Computed values

r2SCAN predicts that Cd2Os2O7 (space group Fd-3m) (-1% uniaxial strain along [111]) has a density of states within about 0.4 eV of the Fermi level of 0.544 states/eV per atom, an energy relative to the unstrained cell of 1.038 meV/atom and a uniaxial stress, positive in tension of -2.571 GPa. r2SCAN gives orthorhombic GeSi3O8 (space group Immm) (biaxial ε∥ = +1.5%, (010) plane) a volume of 8.4 Å³/atom. LDA predicts that an atomically thin sheet of SnPbI6 (in-plane strain: +2.4%, biaxial) has a computed band gap of 0.95 eV. HSE06@PBE predicts that LiNO3 (space group R3m) has a computed smallest direct gap of 4.663 eV. LDA gives tetragonal SnCdSe2 (space group P4/nmm) a density of states within about 0.2 eV of the Fermi level of 0.283 states/eV per atom. PBEsol predicts that trigonal Mo3Ti3C2N4 (space group P-3m1) (+2.4% shear, axes [11-20] and [1-100]) has a density of states within about 0.4 eV of the Fermi level of 0.457 states/eV per atom, an energy relative to the unstrained cell of 2.984 meV/atom and a shear stress of 3.946 GPa. PET-OMAD-S (machine-learned potential) predicts that InN (indium nitride) has a volume of 15.5 Å³/atom. Experiment gives it a volume of 15.39 Å³/atom (diffraction). r2SCAN predicts that B1 silicon carbide has a density of states within about 0.2 eV of the Fermi level of 0.101 states/eV per atom.